Simulation summary

formula & space group & theory & remark & result & measured \\
\hline
NaF & I4/mmm & LDA & without LO-TO splitting & highest phonon wavenumber at q = 0 (without LO–TO splitting) 330 cm^-1 & NaF (Fm-3m): highest zone-centre phonon = 250.5 cm⁻¹ \\
PbCd$_5$Se$_6$ & R3, rhombohedral & optPBE-vdW & - & orientationally averaged effective hole mass (harmonic average) 0.999 m_0 & - \\